DFT results

Measurements on unstrained SrTiO3 (cubic perovskite, Pm-3m) find a smallest direct gap of 3.75 eV. We ran GGA-PBE on cubic strontium titanium oxide (uniaxial [111] strain of +1.5%) and found that its computed minimum vertical band gap is 2.106 eV.
When Sn2GeSi [Pm] is calculated with GGA-PBE, the ΔEf is 0.1 eV atom⁻¹.
As measured, TlNi2S2 (I4/mmm) has a volume of 18.36 Å³/atom (diffraction). When TlNi₂S₂ [No. 139] is calculated with LDA, the V/N is 17 A^3/atom.
We ran HSE06@PBE on Zn₂AsI [No. 160] (biaxial ε∥ = +2%, (0001) plane) and found that its computed minimum vertical band gap is 1.130 eV.
When SiO2 (P3121) is measured, the volume is 12.56 Å³/atom (diffraction). When alpha-quartz SiO2 [P3121] is calculated with rigid-ion Morse (force field), the V/N is 13 A^3/atom.
We ran GFN1-xTB (tight binding) on willemite-II trisilicon tetranitride [No. 220] and found that its lowest optical phonon frequency at Γ (imaginary shown as negative) is 234.2 cm⁻¹.
When Ir₂VTa [No. 123] is calculated with GGA-PBE, the V/N is 15 A^3/atom.
When Zn₅HgS₆ [No. 156] is calculated with PBE+D3, the ΔEf is -0.8 eV atom⁻¹.